Formula  Space group  System  Functional  Remark  Result  measured
titanium palladium telluride (TiPdTe<sub>4</sub>)  #164  Te<sub>Pd</sub> (q = 0), 24-atom cell, chemical potentials of the pure elements  DFT (LDA)  doubtful: it includes the strain energy of another functional's geometry  formation energy E<sub>f</sub> 1.54 eV  -
TiSi<sub>2</sub>C<sub>3</sub>  #156  -  sX-LDA  -  calculated lowest direct band-gap energy E<sub>dir</sub> 1.821 eV; direction-averaged hole mass m<sub>h</sub> (harmonic mean) 0.634 m_e  -
Nb<sub>4</sub>AuSiC<sub>2</sub>  #187  -  BEEF-vdW  -  density of states within about 0.2 eV of the Fermi energy 0.558 states/eV per atom  -
ordered In<sub>0.4</sub>Al<sub>0.6</sub>P(11-20) surface  #160  6.0 Å slab  DFT-HSE06  -  EA 4.76 eV  -
potassium phosphide (K<sub>2</sub>P<sub>3</sub>)  #70  -  DFT-HSE06  -  calculated widest band gap in the vicinity of the Fermi level 1.687 eV; calculated HOMO-LUMO energy gap ΔE<sub>HL</sub> 1.687 eV  -
hafnium gallium nitride (Hf<sub>3</sub>GaN)  #63  -  DFT-HSE06  -  calculated band gap 0.00 eV  -
intermetallic Au<sub>5</sub>CuSn<sub>6</sub>(10-10) surface  #162  6.4 Å slab  DFT-HSE06  -  workfunction 4.40 eV  -
MgCdZn4S2Se4  P1  -  SevenNet-l3i5 (machine-learned potential)  -  incompressibility 56 GPa  -
aluminum carbide (Al<sub>2</sub>C)  #194  Hg<sub>Al</sub>, substitution level 1/36  PET-OMat-S (machine-learned potential)  -  substitutional energy 2.21 eV  -
intermetallic NiCu<sub>3</sub>Al  #160  -  OFR2  -  net magnetic moment μ 0.03 Bohr magnetons per atom  -
ordered Cd<sub>0.25</sub>Hg<sub>0.25</sub>Zn<sub>0.5</sub>Se  #6  Cu<sub>Hg</sub>, substitution level 1/4  DFT-HSE06  -  calculated widest band gap in the vicinity of the Fermi level 0.569 eV; calculated HOMO-LUMO energy gap ΔE<sub>HL</sub> 0.361 eV; net spin magnetization integrated over the cell 1 μ_B; max. atomic spin moment m<sub>s</sub> 0.396 μ_B  -
ilmenite CdSnO3  R-3  Rh substituting for Cd, 1 in 8  DFT-r2SCAN  -  cell length a 5.480 Å; unit-cell parameter c 14.85 Å; average nearest-neighbor distance at the 6-coordinate dopant site 2.160 Å; ΔV/V (per-atom volumes) -1.042 %  -
CsClF(110) surface  #139  9.0 Å slab  DFT-HSE06  -  surface formation energy 0.09 J/m2  -
Ta2Pd18In3Ga  I4/mmm  -  DFT-PBEsol  -  V/N 15.2 Å^3/atom  -
niobium vanadium oxide (NbVO<sub>5</sub>)  #62  Ga<sub>V</sub>, substitution level 1/4  r2SCAN+rVV10  -  max. atomic spin moment m<sub>s</sub> 0.319 μ_B  -
intermetallic IrRhCoAl<sub>3</sub>(110) surface  #99  8.3 Å slab  HSEsol  doubtful  workfunction 4.94 eV  -
V3W5  Im-3m  Mo substituting for W (next to 8 W), 1 in 20  r2SCAN-L  -  density of states within about 0.4 eV of the Fermi energy 0.664 states/eV per atom  -
cesium mercury aluminum fluoride (CsHgAlF<sub>6</sub>)  #149  H<sub>i</sub> (q = 0), cell size N<sub>atoms</sub> = 27  rVV10  -  net spin magnetization integrated over the cell 0.984 μ_B; max. atomic spin moment m<sub>s</sub> 0.428 μ_B  -
ordered Hf<sub>0.4</sub>Zr<sub>0.6</sub>N(001) surface  #139  11.3 Å slab  DFT-r2SCAN  -  surface formation energy 1.64 J/m2  -
SrTiSi<sub>2</sub>O<sub>7</sub>  #63  In<sub>Ti</sub>, substitution level 1/4  DFT-HSE06  -  cell length a 5.379 Å; unit cell dimension b 14.66 Å; unit-cell parameter c 7.103 Å; ⟨d<sub>NN</sub>⟩ at the dopant site 2.071 Å; ΔV/V (per-atom volumes) 1.430 %  -
intermetallic Ca<sub>6</sub>Pt<sub>2</sub>Au  #162  -  PET-MAD-S 1.6 (machine-learned potential)  -  V/N 32.7 Å^3/atom  -
CuInHf2O6  R3  neutral In vacancy, 40-atom cell, from the pure elements  PET-OMat-S+D3(BJ) (machine-learned potential)  -  formation energy E<sub>f</sub> 3.33 eV  -
Ta<sub>3</sub>O<sub>7</sub>F(010) surface  #65  5.3 Å slab  DFT-HSE06  -  EA 2.95 eV  -
calcium indium nitride (Ca<sub>3</sub>InN<sub>3</sub>)  #63  (001) facet, 7.5 Å slab  vdW-DF-C09  -  EA 2.81 eV  -
CoNiSi  Pnma  (110) surface, 5.9 Å film  DFT-HSE06  -  net magnetic moment μ 0.57 Bohr magnetons per atom  -
intermetallic NiAg<sub>8</sub>In<sub>5</sub>  #6  Ni<sub>Ag</sub> (q = 0) (site 7 of 8), 28-atom cell, chemical potentials of the pure elements  SevenNet-l3i5 (machine-learned potential)  -  formation energy E<sub>f</sub> 0.10 eV  -
ScRuPtSn  I-4m2  neutral Ru-on-Sc antisite, 32-atom cell  MS1  -  density of states within about 0.4 eV of the Fermi energy 0.344 states/eV per atom  -
Li4Sr4Bi3Sb  I4mm  -  PET-MAD-S 1.6 (machine-learned potential)  -  incompressibility 30 GPa  -
ferric arsenate  #31  -  DFT-r2SCAN  not the ground state  E<sub>f</sub> -1.41 eV/atom  FeAsO4 (P21/c): formation enthalpy = -899 kJ/mol, or -1.553 eV/atom (298.15 K, calorimetry)
intermetallic TiTcCoSn(110) surface  #216  8.7 Å slab  DFT (LDA)  -  density of states within about 0.2 eV of the Fermi energy 0.836 states/eV per atom  -
orthorhombic mercuric oxide  -  -  RS-DDH  -  calculated widest band gap in the vicinity of the Fermi level 2.575 eV; calculated HOMO-LUMO energy gap ΔE<sub>HL</sub> 2.575 eV  band gap = 2.2 eV
strontium bismuth oxide (SrBiO<sub>3</sub>)  -  (11-20) slab, thickness: approx. 12 Å, indexing: ordered cell  DFT-PBEsol  -  cell length a 5.996 Å; unit cell dimension b 8.545 Å; average nearest-neighbor distance ⟨d<sub>NN</sub>⟩ 2.170 Å; out-of-plane distance between the outermost atoms 10.89 Å  -